NbZrS2Te2, sheet, biaxially strained in plane by +2.4%; r2SCAN; mean NN distance: 2.628 Å; geometric thickness (center to center of the outermost atoms): 3.755 Å; shortest Zr nearest-neighbour distance: 2.577 Å; maximum first-shell bond length around zirconium: 2.577 Å
PdFe (No. 221); PBE (remark: not the ground state; doubtful); N(E) within ~0.2 eV of EF: 1.415 states/eV per atom; directionally averaged resistivity–mean free path product: 6.531 10⁻¹⁶ Ω m²
ReTe2 (No. 164); r2SCAN (remark: doubtful: it includes the strain energy of another functional's geometry); heat of formation: 0.2 eV/atom
PrFeS3 (No. 221); PBEsol; heat of formation: -1.0 eV/atom
MoSn3S8 (R-3m), +2% biaxial strain in the (0001) plane; PET-MAD-S 1.6 (machine-learned potential); total energy per atom referenced to zero strain: 4.594 meV per atom; average in-plane stress (σxx + σyy)/2 (tensile > 0): 1.504 GPa
TiSiC2 (No. 156), lattice fixed to that of HfSiC2; r2SCAN; lowest q = 0 optical phonon frequency ν_opt (minus sign if imaginary): 115.3 cm⁻¹; mean clamped-ion dielectric constant: 11.43; long-wavelength refractive index n∞ averaged over polarisation directions: 3.380
VSnS4 (No. 10); rVV10 (remark: not the ground state); calculated band gap: 0.0 eV
Hf4Co7Ge6 (No. 229), at p = 5 GPa; PBEsol; average volume per atom: 13 Å³ per atom
ErTaO2S2 (No. 166); PBEsol; average volume per atom: 15 Å³ per atom
VWN2 (Amm2), +3% uniaxial strain along [001]; PBEsol; calculated band gap: 0.0 eV
B3 ZnO; r2SCAN; average volume per atom: 12 Å³ per atom [measured: ZnO (P63mc): volume 11.90 Å³/atom (293 K, diffraction)]
PbZrO3 (No. 221), at p = 5 GPa; rVV10; Poisson's ratio (Hill): 0.296; longitudinal wave speed cL in a polycrystal: 6.041 km/s; transverse acoustic velocity vT in polycrystalline form: 3.249 km/s; θD from elastic constants: 444.4 K
Ti2Si3C5 (No. 156); PET-OMat-S (machine-learned potential); VRH shear modulus G: 90.28 GPa; polycrystalline Young's modulus (Hill): 232.3 GPa; elastic stiffness coefficient c11: 345.5 GPa; elastic stiffness coefficient c12: 96.62 GPa; elastic stiffness coefficient c13: 101.1 GPa; elastic stiffness coefficient c33: 341.8 GPa
CoRu3Si8 (No. 221); r2SCAN; average volume per atom: 14 Å³ per atom
RhCo2Ni (No. 25), -2.4% uniaxial strain parallel to [010]; PBE; magnetic moment: 1.2 μ_B/atom
MoS2, sheet, biaxially strained in plane by -1.6%; PET-OMAD-S (machine-learned potential); total energy per atom referenced to zero strain: 7.429 meV per atom; mean normal membrane stress (tension positive): -2.711 N/m
LuGa2AlO6 (No. 8); PBE; average volume per atom: 12 Å³ per atom
Ta5P6 (P63/mcm), +1% uniaxial strain along [11-20]; PET-OMat-S (machine-learned potential); average volume per atom: 17 Å³ per atom
NbP (No. 194); MACE-MPA-0 (machine-learned potential); heat of formation: -0.8 eV/atom
VS2, sheet; PBEsol (remark: doubtful); N(E) within ~0.2 eV of EF: 0.785 states/eV per atom; largest local spin magnetic moment μ_spin: 0.001 μ_B
Zn2SeTe (No. 156), +2% uniaxial strain parallel to [0001]; PBE; calculated lowest direct bandgap: 0.359 eV [measured: unstrained ZnSe0.5Te0.5 (alloy, F-43m): band gap 2.3 eV]
SiO2 (P6422); LDA; calculated lowest direct bandgap: 5.780 eV [measured: SiO2 (P42/mnm): optical gap 8.75 eV (single crystal, 290 K, optical absorption threshold)]
IrNiRuSi6 (No. 44); PET-OMat-S (machine-learned potential); lowest q = 0 optical phonon frequency ν_opt (minus sign if imaginary): 91.73 cm⁻¹
Ru2Co3Au3 (No. 99), +1% uniaxial strain parallel to [100]; MACE-MPA-0 (machine-learned potential); average volume per atom: 15 Å³ per atom